Compound  Symmetry  System  Theory  Remark  Result  experimental value
silicon diselenide  P3121, no. 152  -  DFT-LDA  doubtful: it includes the strain energy of another functional's geometry  energy difference ΔE with respect to the P6222 phase -186.1 meV atom⁻¹  -
Te4Se5  P1  P1 order with 89% unlike pairs  DFT (PBEsol)  -  cell length a 6.882 Å; b 6.913 Å; unit cell dimension c 6.934 Å; ρ_calc 6.041 g/cm³; average distance from each atom to its closest neighbor 2.612 Å  -
L10 AuAg  P4/mmm  +1.5% uniaxial strain along [100]  EAM (force field)  without LO-TO splitting  highest-frequency Γ mode without LO–TO splitting 157 cm⁻¹  -
Ga2NAs  R3m, no. 160  +0.75% uniaxial strain along [1-100]  MACE-MPA-0 (machine-learned potential)  -  strain-induced change in total energy 0.219 meV atom⁻¹; uniaxial stress (tension positive) 0.546 GPa  -
Hf3Ti2NbN6  Amm2  +1.12% shear strain between [001] and [010]  DFT (PBE)  -  average distance from each atom to its closest neighbor 2.191 Å; smallest first-neighbour distance of nitrogen 2.174 Å; longest N bond length in the first coordination shell 2.263 Å  -
Mn2STe  R-3m, no. 166  -  PET-OMat-S (machine-learned potential)  without LO-TO splitting  highest-frequency Γ mode without LO–TO splitting 233 cm⁻¹  -
AlWMoNi  F-43m, no. 216  -  LAK  -  D(E) averaged from about 0.2 eV below to about 0.2 eV above E_F 0.774 states/eV per atom; avg. Fermi velocity v_F 3.154 10⁵ m/s  -
HgZnTe2  R3m, no. 160  +3% biaxial strain in the (0001) plane, other dimensions held  DFT (PBEsol)  -  strain-induced change in total energy 16.45 meV atom⁻¹; average in-plane stress (σ_xx + σ_yy)/2 (tensile > 0) 2.698 GPa  -
Pb2TiSnO6  P4/mmm, no. 123  -  AM05  without LO-TO splitting  highest-frequency Γ mode without LO–TO splitting 740 cm⁻¹  -
Si3CGe2  Imm2  +4.5% biaxial strain in the (001) plane  DFT (PBE)  -  D(E) averaged from about 0.2 eV below to about 0.2 eV above E_F 0.082 states/eV per atom  -
Ca6SiGeN2  Fm-3m, no. 225  -  r2SCAN meta-GGA  -  Poisson's ratio (Voigt–Reuss–Hill average) 0.224; aggregate compressional wave velocity V_P 6.476 km/s; shear sound speed (polycrystalline) 3.863 km/s; Debye temperature Θ_D from the average sound velocity 454.7 K  -
hunchunite (Au2Pb)  -  +1.6% biaxial strain in the (001) plane  EAM (force field)  -  atomic volume 21.3 A^3/atom  unstrained Au2Pb (Fd-3m): volume 20.75 Å³/atom (diffraction)
orthorhombic NiGe  Pnma  -  DFT (PBE)  -  longest Ni bond length in the first coordination shell 2.828 Å  -
Pb6S5Se  C2/m, no. 12  at 4 GPa  TPSS  -  atomic volume 25.5 A^3/atom  -
PbNi2O3  Cmmm  at 6 GPa  r2SCAN meta-GGA  -  atomic volume 12.7 A^3/atom  -
Sr2OI2  Ibam, no. 72  +1% biaxial strain in the (100) plane  MACE-MPA-0 (machine-learned potential)  -  atomic volume 33.2 A^3/atom  unstrained Sr2OI2 (Ibam): volume 31.09 Å³/atom (173 K, diffraction)